compound; symmetry; case; functional; remark; result; experiment
Ag3BiTe4; C2/m; -; TM; doubtful: it includes the strain energy of another functional's geometry; enthalpy of formation 0.0 eV/atom; -
InAlS3; R32; -; PET-OMAD-S (machine-learned potential); -; lowest Γ-point phonon frequency excluding acoustic modes (imaginary reported as negative) 87.34 cm^-1; -
SrO2; Cmcm; uniaxially strained by +1.5% along [001]; r2SCAN; -; "lowest Γ-point phonon frequency excluding acoustic modes (imaginary reported as negative) 91.75 cm^-1; average high-frequency dielectric constant 2.667; zero-frequency electronic refractive index (directional average) 1.633"; -
GaCl2Br; C2/m; -; PBEsol+D3(BJ); -; V/N 28 A^3/atom; -
MgIn2SeS3; P1; -; HLE17; -; theoretical band gap 2.4 eV; -
La3As2Bi; P-3m1; -; r2SCAN; -; "cell parameter a 4.477 Å; unit-cell parameter c 11.06 Å; theoretical density 6.706 g/cm^3; average nearest-neighbor distance 3.146 Å"; -
Cu2AlBS4; I-4; +0.8% biaxial strain in the (001) plane; HISS; -; "theoretical minimum direct energy gap 3.447 eV; strain energy 0.797 meV/atom; mean biaxial stress (tension positive) 0.970 GPa"; -
MgTaN2; I41/amd; -; HSE06; -; enthalpy of formation -1.2 eV/atom; -
CdSb2; I4122; -; MACE-MPA-0 (machine-learned potential); -; "c44 15.48 GPa; Poisson's ratio from the Hill-averaged bulk and shear moduli 0.328"; -
ordered RbCl0.5Br0.5; P4/mmm; -; r2SCANh; -; theoretical minimum direct energy gap 5.783 eV; -
NbNi5; F-43m; pressurized to 6 GPa; r2SCAN; -; "cell parameter a 6.476 Å; theoretical density 9.447 g/cm^3; average nearest-neighbor distance 2.414 Å; smallest first-neighbour distance of niobium 2.686 Å; maximum first-shell Nb–neighbour separation r_max 2.804 Å; ΔV/V -2.393 %"; -
ZrTi4HfN6; P3m1; -; HSE06; -; V/N 10 A^3/atom; -
Al2B4N3P3; C222; uniaxially strained by +1.5% along [100]; PET-OMat-S (machine-learned potential); -; V/N 10 A^3/atom; -
ordered Ga0.25Sc0.25In0.5N; Cm; -; HSE03; -; theoretical band gap 1.9 eV; -
BaAg2Sn2; I4/mmm; -; r2SCAN+SOC; -; D(E) averaged from about 0.2 eV below to about 0.2 eV above EF 0.353 states/eV per atom; -
Ti3NiPd2Ge3; Amm2; -; PET-OMat-S (machine-learned potential); -; V/N 15 A^3/atom; -
WRh2Al; P4/mmm; -; r2SCAN+rVV10+SOC; -; enthalpy of formation -0.6 eV/atom; -
cubic BAs; F-43m; +1% uniaxial strain along [001]; r2SCAN; without LO-TO splitting; highest optical phonon frequency at Γ 695 cm^-1; unstrained BAs (zinc blende, F-43m): highest zone-centre phonon = 698 cm⁻¹ (single crystal, 294 K, Raman spectroscopy)
Na6S2Se; I4/mmm; -; PBEsol+U; -; "c33 52.25 GPa; c44 16.76 GPa; Poisson's ratio from the Hill-averaged bulk and shear moduli 0.244; aggregate compressional wave velocity VP 4.844 km/s; vt (polycrystal) 2.820 km/s; elastic-constant Debye temperature TD 323.5 K"; -
ordered In0.25Ga0.25Al0.5P; Amm2; -; r2SCAN; -; V/N 22 A^3/atom; -
PbCdSn2Te4; P2/m; uniaxially strained by -0.8% along [001]; r2SCAN; -; V/N 32 A^3/atom; -
S; C2221; -; LDA; doubtful: it relaxed to a cell whose proportions differ from the given one's by over 8%; V/N 22 A^3/atom; S (Fddd): volume = 25.78 Å³/atom (diffraction)
ordered InSbSe0.5S0.5Te2; P2/m; -; r2SCAN+D3(BJ); -; enthalpy of formation -0.3 eV/atom; -
Pb2SrS3; P-3m1; -; LDA; without LO-TO splitting; highest optical phonon frequency at Γ 252 cm^-1; -